{"compound": "Rh2CuIn3", "space_group": "#65", "method": "r2SCAN meta-GGA", "density of states within about 0.2 eV of the Fermi energy [states/eV per atom]": 0.418}
{"compound": "full-Heusler Co2FeAl", "system": "-0.75% axial strain in the [111] direction", "method": "optB88-vdW", "magnetic moment [μ_B/atom]": 1.2, "observed": "unstrained Co2FeAl (L2_1, Fm-3m): saturation moment per atom = 1.32 μB (4 K)"}
{"compound": "Ba2SiO4", "space_group": "P21/m", "method": "WC", "remark": "doubtful: it includes the strain energy of another functional's geometry", "enthalpy of formation [eV atom⁻¹]": -3.0, "observed": "Ba2SiO4 (Pnma): formation enthalpy = -2287.8 kJ/mol, or -3.3874 eV/atom (298 K)"}
{"compound": "MgZrSe2", "space_group": "#194", "method": "r2SCAN meta-GGA", "enthalpy of formation [eV atom⁻¹]": -1.4}
{"compound": "In3Ga3As2Bi4", "space_group": "Pmm2", "method": "DFT-LDA", "remark": "doubtful: it includes the strain energy of another functional's geometry", "enthalpy of formation [eV atom⁻¹]": 0.0}
{"compound": "MgZn3S2Se2", "space_group": "R-3m", "system": "on the lattice of MgCd3S2Se2", "method": "HSE06 hybrid DFT", "calculated bandgap [eV]": 0.4}
{"compound": "KCaClBr2", "space_group": "Cmcm", "method": "r2SCAN+D3(BJ)", "harmonic mean of the directional hole effective masses [mₑ]": 1.373}
{"compound": "C11b Zr2Pd", "system": "strained +4.5% in shear between [110] and [001]", "method": "r2SCAN+SOC", "density of states within about 0.2 eV of the Fermi energy [states/eV per atom]": 0.642, "average Fermi velocity [10⁵ m/s]": 4.497, "E_strain [meV per atom]": 7.664, "τ [GPa]": 2.787}
{"compound": "thortveitite (scandium pyrosilicate)", "space_group": "#12", "system": "(100)-plane biaxial strain: +3%, cell clamped out of plane", "method": "PET-OMat-S (machine-learned potential)", "E_strain [meV per atom]": 21.89, "average in-plane stress (tensile positive) [GPa]": 9.405}
{"compound": "ScGaAl2N4", "space_group": "#156", "system": "under 1.5 GPa", "method": "HSE06 hybrid DFT", "calculated lowest direct band-gap energy E_dir [eV]": 4.347}
{"compound": "KNbO3", "space_group": "P4mm", "system": "+2% uniaxial strain along [001]", "method": "r2SCAN+D3(BJ)-ATM", "mean atomic volume [Å^3/atom]": 13, "observed": "unstrained KNbO3 (P4mm): volume = 12.98 Å³/atom (diffraction)"}
{"compound": "C2ClNO", "space_group": "#2", "method": "PBEsol+D3(BJ)", "mean atomic volume [Å^3/atom]": 17}